DFT results

Calculations on HfAu2Zn (Fm-3m) with MS0 yield a mean atomic volume of 17.0 Å³ per atom.

Calculations on Rb2TiF6 (Fm-3m) with B3PW91 yield a computed bandgap energy of 7.50 eV.

Calculations on SrCaAu2As2 (Imm2) with optPBE-vdW yield a B0 of 58 GPa.

With MACE-MPA-0 (machine-learned potential), we obtain for Sn2ZnO3 (C2/m) (remark: without LO-TO splitting) an ω_max(Γ) of 561 cm⁻¹.

Calculations on AlCuLaSi2 (I-4m2) with LDA+SOC yield a computed bandgap energy of 0.00 eV.

With r²SCAN0, we obtain for BeMgCsCl5 (P1) a mixing energy relative to CsBe2Cl5 and CsMg2Cl5 in the C2 structure of -3.581 meV per atom.

Calculations on ZnSnF6 (R-3) (+1.5% biaxial strain in the (0001) plane) with DFT (r2SCAN) yield a static dielectric constant ε0 of 5.8.

With DFT (r2SCAN), we obtain for SiTe2 (Fd-3m) a calculated density of 5.697 g/cc, a ⟨dNN⟩ of 2.733 Å, a lattice parameter a of 10.97 Å and an average Si-site bond length (6 nearest neighbors) of 2.733 Å. Experiment gives SiTe2 (phase not stated) a density of 4.39 g/cm³.

Calculations on 8H-ZnS with DFT (PBEsol) yield a mean atomic volume of 19.2 Å³ per atom. When it is measured, the volume is 19.71 Å³/atom (8-layer polytype, diffraction).

Calculations on laitakarite (Bi4Se2S) (at 1.5 gigapascals) with DFT (LDA) yield a D(E) averaged from about 0.2 eV below to about 0.2 eV above EF of 0.081 states/eV per atom.

With GW (G₀W₀@HSE06), we obtain for luzonite-type Ga3InP4 a computed bandgap energy of 2.29 eV.

With CAM-B3LYP+SOC, we obtain for Sb2O5 (Fdd2) ((001) in-plane biaxial strain of +2%) a computed bandgap energy of 5.38 eV. As measured, Sb2O5 (phase not stated) has a band gap of 3.0 eV (anodic passive film on the metal).

With PET-OMat-S+D3(BJ) (machine-learned potential), we obtain for Ga2IClBr4 (P1) a Hill shear modulus of 8.61 GPa, an E_Hill of 21.95 GPa and a Poisson's ratio (Voigt–Reuss–Hill average) of 0.275.

With MACE-MPA-0 (machine-learned potential), we obtain for SnNi2Y2 (Immm) (remark: without LO-TO splitting) an ω_max(Γ) of 207 cm⁻¹.

With DFT (r2SCAN), we obtain for Li4Au (I4/mmm) a mean atomic volume of 17.3 Å³ per atom.

With r²SCAN+rVV10, we obtain for AgTi2Zr (P4/mmm) an in-plane ρλ product of 14.54 10⁻¹⁶ Ω m² and a ρλ figure of merit for c-axis transport of 19.83 10⁻¹⁶ Ω m².

Calculations on AcSBr (P4/nmm) (-2.4% uniaxial strain parallel to [001]) with hybrid DFT (HSE06) yield a mean atomic volume of 31.4 Å³ per atom.

With DFT (r2SCAN), we obtain for RhMgF6 (R-3) a lowest Γ-point phonon frequency excluding acoustic modes (imaginary reported as negative) of 134.8 cm⁻¹.

With WC, we obtain for B2 InRh ((001) in-plane biaxial strain of -1%) a D(E) averaged from about 0.2 eV below to about 0.2 eV above EF of 0.478 states/eV per atom and a Fermi velocity averaged over the Fermi surface of 4.804 10⁵ m/s.

With SCAN+rVV10, we obtain for MoIr2Al (P4/mmm) a ΔHf of -0.80 eV per atom.

Calculations on IrAuIn2 (Pmmm) with DFT (r2SCAN) yield a D(E) averaged from about 0.2 eV below to about 0.2 eV above EF of 0.361 states/eV per atom, a Fermi velocity averaged over the Fermi surface of 8.069 10⁵ m/s, a direction-averaged Drude plasma frequency of 6.382 eV and a ρ × λ (directional average) of 11.45 10⁻¹⁶ Ω m².

With HSE03, we obtain for WMo3 (C2/m) a computed bandgap energy of 0.00 eV.

With rev-vdW-DF2, we obtain for SnCuAuMg (F-43m) a mean atomic volume of 18.1 Å³ per atom.

With DFT (PBEsol), we obtain for Au5Mn (P-62m) (+6.75% [0001]/[1-100] shear strain) a total magnetic moment per atom of 0.70 μB per atom.

Calculations on RbK3I4 (Cmmm) with PET-MAD-S 1.6+D3(BJ) (machine-learned potential) yield a ΔHf of -1.93 eV per atom.

Calculations on AgLaRb2I6 (P-3m1) with vdW-DF3-opt1 yield a mean atomic volume of 41.6 Å³ per atom.

Calculations on In2Pt4YCa (P-6m2) with PET-OMat-S (machine-learned potential) yield a C44 of 31.28 GPa, a Poisson's ratio (Voigt–Reuss–Hill average) of 0.345, a polycrystalline longitudinal sound velocity of 3.493 km/s, a polycrystalline transverse sound velocity of 1.700 km/s and a Debye temperature derived from elastic moduli of 206.6 K.

With HSE06+D3(BJ), we obtain for Zr2Hf2Se3S2Te3 (Pm) a D(E) averaged from about 0.4 eV below to about 0.4 eV above EF of 0.105 states/eV per atom.

With DFT (r2SCAN), we obtain for Lu2BaO3 (P-3m1) a ΔHf of -2.95 eV per atom.

Calculations on SnTa5 (Cmmm) with r²SCAN+D3(BJ) yield a ΔHf of -0.06 eV per atom.

With PET-OMat-S (machine-learned potential), we obtain for ZnCd5S4Te2 (P3m1) (remark: without LO-TO splitting) an ω_max(Γ) of 295 cm⁻¹.

Calculations on Ag5Hf (P4/mmm) with DFT (PBEsol) yield a mean atomic volume of 17.4 Å³ per atom.